Calculated properties

SrNiAgZn in R3m by HSE06 => volume 22.1 Å³ per atom
KAuGe$_{2}$ in P4/mmm by optPBE-vdW (remark: doubtful: the gap is so narrow that the bands may be inverted) => hole mass (harmonic mean over directions) 0.482 m_e
PbHgBr$_{2}$I$_{2}$ in C2/m by rVV10 (remark: without LO-TO splitting) => highest zone-center phonon frequency 120 cm⁻¹
Cs$_{2}$BaZn$_{2}$Se$_{3}$S in Cm by PBEsol => static dielectric constant 10.8
zinc-blende BP in F-43m, -3% biaxial strain in the (110) plane by GFN1-xTB (tight binding) => energy relative to the unstrained cell 28.10 meV/atom, mean in-plane stress, positive in tension -13.06 GPa
Ni$_{2}$In$_{3}$ in P-3m1, biaxially strained by -1% in the (11-20) plane by r2SCAN+rVV10 => volume 17.2 Å³ per atom [measured: unstrained Ni2In3 (P-3m1): volume = 17.65 Å³/atom (diffraction)]
MgHgGe$_{2}$As$_{3}$P in P1 by r2SCAN+rVV10 => calculated band gap 0.55 eV
TiCuZnSn in Pmmm by optB88-vdW => volume 16.3 Å³ per atom
Ti2Rh in I4/mmm, -3% uniaxial strain along [001], other dimensions held by PBEsol => lowest optical phonon at the zone centre (negative if imaginary) 186.9 cm⁻¹
ordered Sr$_{1.5}$Ca$_{0.5}$Mg in P4/mmm, using the Ba$_{3}$CaMg$_{2}$ cell parameters by LDA => calculated band gap 0.00 eV
Al$_{4}$GaNPAs$_{3}$ in Cm by GFN1-xTB (tight binding) (remark: without LO-TO splitting) => highest zone-center phonon frequency 485 cm⁻¹
ordered InSb$_{0.5}$As$_{0.5}$ in P-4m2 by r2SCAN+D3(BJ) => calculated band gap 0.00 eV [measured: InSb0.5As0.5 (alloy, zinc blende, F-43m): band gap = 0.11 eV (film, 5 K, magneto-infrared transmission)]
ordered GaSb$_{0.2}$As$_{0.8}$ in I-4 by PBEsol => volume 23.7 Å³ per atom
TiZnAl in P-6m2, using the TiZnGa cell parameters by PBEsol => resistivity at 300 K 27.1 μΩ cm
Al$_{2}$B$_{2}$PAs$_{3}$ in Cm by MACE-MPA-0 (machine-learned potential) => lowest optical phonon at the zone centre (negative if imaginary) 81.64 cm⁻¹
TiSiC$_{2}$ in R3m, biaxially strained by -1% in the (0001) plane by LDA => volume 11.1 Å³ per atom